NaCrO2 in P63/mmc by r²SCAN+U -> Λ_50 (r2SCAN+U phonon BTE, 300 K) 29.5 nm, four-phonon scattering fraction for heat-carrying modes at 300 K from the Boltzmann transport equation with r2SCAN+U 6.0 %
Ti3B4 in #71 by r²SCAN with the coupling to phonons -> Sommerfeld coefficient γ (r2SCAN, SOC-corrected where applicable) 5.97 mJ/(mol K²)
Ti3GeO8 in #38 by r²SCAN, of the electrons alone, at long wavelengths -> Δn 0.222, index of refraction 2.463
ordered Mg0.25Zn0.75S in #215 by r²SCAN+rVV10 -> volume per atom 20.1 Å3/atom
CrHf2O6 in #2 by r²SCAN+U -> elastic shear modulus 118 GPa, elastic modulus (E) 302 GPa
MoSi in P213 by r2SCAN meta-GGA -> formation energy from the elements -0.32 eV/atom
Co2CuGe2 in Pnma, wavelength: 633, thickness: 10 by r2SCAN meta-GGA -> yellowness (b*) 5, chroma √(a*² + b*²) 6, solar absorptance of a flat surface 44 %, daylight transmittance at a film thickness of 10 nm 30 %, energy width of the hyperbolic regime 0.00 eV, variation of reflectance R with polarisation at 633 nm 12 points
ordered Cd0.8Zn0.2Te in #160 by HSE06 hybrid DFT -> calculated direct band gap 1.51 eV, bandgap calculated with spin–orbit coupling (SOC) 1.21 eV, density ρ 5.62 g cm⁻³, signed distance to the hull of all other phases (positive above) 12 meV atom⁻¹ [expt.: Cd0.8Zn0.2Te (alloy, F-43m): optical gap = 1.57 eV (300 K, transmission cut-on energy, optical transmission); Cd0.8Zn0.2Te (alloy, F-43m): band gap = 1.57 eV (300 K, optical transmission cut-on)]